DFT (PBEsol) run on MoN (P63/mmc), +2.4% uniaxial strain along [0001] finished: average volume per atom = 9.9 Å3/atom [observed: unstrained MoN (P63mc): volume 10.01 Å³/atom (diffraction)]
PET-MAD-S 1.6 (machine-learned potential) run on SiTi (Fm-3m), (001) plane strained biaxially by -0.5% finished: average volume per atom = 16.0 Å3/atom
PET-OMat-S (machine-learned potential) run on Heusler ScCu2In (Fm-3m) finished: average volume per atom = 16.5 Å3/atom [observed: volume 16.09 Å³/atom (diffraction)]
SevenNet-0+D3(BJ) (machine-learned potential) run on LiBiTi2O6 (P4/mmm) finished: average volume per atom = 11.5 Å3/atom
r2SCAN+D3(BJ) run on AlBNP (R3m) finished: average volume per atom = 11.3 Å3/atom
DFT (PBE) run on Li3Pb (Fm-3m) finished: average volume per atom = 18.8 Å3/atom [observed: volume 18.69 Å³/atom (diffraction)]
DFT (r2SCAN) run on PbSi3C2Ge2 (Cmm2), P = 5 GPa finished: average volume per atom = 16.1 Å3/atom
rSCAN run on rock-salt BaS finished: average volume per atom = 33.0 Å3/atom [observed: volume 32.58 Å³/atom (diffraction)]
PET-OMat-S (machine-learned potential) run on Re2Pt2SnSb (R3m) finished: average volume per atom = 20.1 Å3/atom
DFT (LDA) run on Pb4SeTe3 (R-3m), (0001) plane strained biaxially by +2.4% finished: average volume per atom = 31.9 Å3/atom
vdW-DF-cx run on CaCoO2 (P4/mmm) finished: average volume per atom = 11.2 Å3/atom
PET-OMat-S (machine-learned potential) run on GaB3N2P2 (P3m1) finished: average volume per atom = 10.3 Å3/atom
MS2 run on GaIn (R-3m) finished: average volume per atom = 21.6 Å3/atom
PET-MAD-S 1.6 (machine-learned potential) run on Mg3Ti2O7 (Cmc21), (001) plane strained biaxially by -1.2% finished: average volume per atom = 9.9 Å3/atom
CHGNet 0.3.0 (machine-learned potential) run on ScMg2Se3F (P-6m2), (0001) plane strained biaxially by -1.5% finished: average volume per atom = 18.8 Å3/atom
PET-OMat-S (machine-learned potential) run on Ti2SiGe (Pmmm), (001) plane strained biaxially by +0.5% finished: average volume per atom = 15.5 Å3/atom
PBE+D3(BJ) run on AlBP2 (P3m1) finished: average volume per atom = 14.0 Å3/atom
DFT (PBEsol) run on Ba2ZrTiO6 (P4/mmm), ε_[110] = -0.75%, uniaxial finished: average volume per atom = 13.6 Å3/atom
DFT (PBEsol) run on Mo3TlTe3 (P63/m), ε_[11-20] = -0.75%, uniaxial finished: average volume per atom = 24.8 Å3/atom [observed: unstrained Mo3TlTe3 (P63/m): volume 25.20 Å³/atom (diffraction)]
r2SCAN+rVV10 run on Tl2ClI (Amm2) finished: average volume per atom = 34.5 Å3/atom
DFT (PBEsol) run on InGaAsSb (Pmm2) finished: average volume per atom = 28.4 Å3/atom
rev-vdW-DF2 run on Pb8C7Ge (P3m1) finished: average volume per atom = 20.4 Å3/atom
PET-OMat-S (machine-learned potential) run on MoV4P5 (R-3m), P = 8 GPa finished: average volume per atom = 13.5 Å3/atom
PET-OMAD-S (machine-learned potential) run on Pt5GaP (P4/mmm) finished: average volume per atom = 14.8 Å3/atom